Calculated properties

According to r2SCAN, Ti₂MnB₂ (titanium manganese boride) (#127) has a volume per atom of 10.3 Å3/atom.
At the HSE06 level, hausmannite (Mn₃O₄) shows a volume per atom of 11.2 Å3/atom. Measurements on it find a volume of 11.21 Å³/atom (diffraction).